Formula	Space group	Case	experiment	Functional	Remark	Incompressibility [GPa]
Sr2AuSbO6	C2/m	-	-	MACE-MPA-0 (machine-learned potential)	-	91
ordered Zn$_{0.75}$Hg$_{0.25}$S$_{0.75}$Se$_{0.25}$	Amm2	-	-	Stillinger-Weber (force field)	-	86
V$_3$WC$_4$	P4/mmm	-	-	HSEsol	-	375
TaNb$_5$C$_3$Se$_6$	Cm	-	-	r²SCAN+D3(BJ)	-	70
NaScTa$_2$O$_6$	Fm$\bar{3}$m	-	-	MACE-MPA-0 (machine-learned potential)	-	207
BaP$_2$O$_6$	C2/c	-	-	SevenNet-0 (machine-learned potential)	-	61
kotulskite (PdTe)	-	-	-	r2SCAN	-	105
Ta$_3$Co$_4$Al	P4/mmm	-	-	MACE-MPA-0 (machine-learned potential)	-	223
1T-HfSe$_2$	P$\bar{3}$m1	-	-	optB88-vdW	-	35
OsSn$_2$	Fmmm	-	-	SevenNet-0 (machine-learned potential)	-	114
Y$_2$PdCu$_3$Ga$_4$	P$\bar{4}$m2	-	-	r2SCAN	-	107
NaHg$_2$GaS$_4$	Ama2	-	-	PET-OMat-S (machine-learned potential)	-	44
Pb$_5$C$_2$Ge$_3$	R3m	-	-	PET-OMAD-S (machine-learned potential)	-	49
HgSnGePAs	Pm	-	-	r2SCAN	-	43
Ta$_6$CrMo$_5$	Immm	-	-	r2SCAN	-	238
RbLiMoO$_4$	P6$_3$	-	-	r2SCAN	doubtful: the cell is unstable against strain in DFT	28
ordered AlSe$_{0.5}$S$_{0.5}$	Cm	-	-	PET-OMat-S+D3(BJ) (machine-learned potential)	-	22
VAg$_6$In	P4/mmm	-	-	r2SCAN	not the ground state	97
FrAg2CuTe2	C2/m	-	-	GAM	doubtful: it relaxed to a cell whose proportions differ from the given one's by over 8%	12
Sc$_2$BiSbTe$_6$	Cm	-	-	PET-OMat-S+D3(BJ) (machine-learned potential)	-	41
Hg2MgSeTe2	P3m1	-	-	r2SCAN	-	42
BaYFe$_4$P$_4$	P4/mmm	P = 3 GPa	-	PBEsol	-	136
Sc$_2$CdGa$_2$	P4/mbm	-	-	HISS	-	83
NbVO$_5$	P4/nmm	-	-	r2SCAN	-	98
HfGeS$_4$	I4$_1$/a	-	-	SevenNet-l3i5 (machine-learned potential)	-	94
Cr$_4$Mg$_2$CAs	P$\bar{3}$m1	-	-	PET-OMat-S (machine-learned potential)	-	57
PdGe	P63/mmc	-	-	HSE06	-	137
TaB	Fm$\bar{3}$m	-	TaB (Cmcm): bulk modulus = 302 GPa (compression measurement)	r2SCAN	-	264
ordered In$_{0.5}$Al$_{0.5}$P$_{0.5}$As$_{0.5}$	P3m1	-	-	SevenNet-0 (machine-learned potential)	-	65
SnSe	P63/mmc	-	SnSe (Pnma): bulk modulus = 31 GPa (isothermal)	LDA	-	53
GdY$_2$Zn$_6$Al$_6$	Fmmm	-	-	PET-OMat-S (machine-learned potential)	-	78
InTlF$_6$	P$\bar{3}$	-	-	PET-MAD-S 1.6 (machine-learned potential)	doubtful: it relaxed to a cell whose proportions differ from the given one's by over 8%	28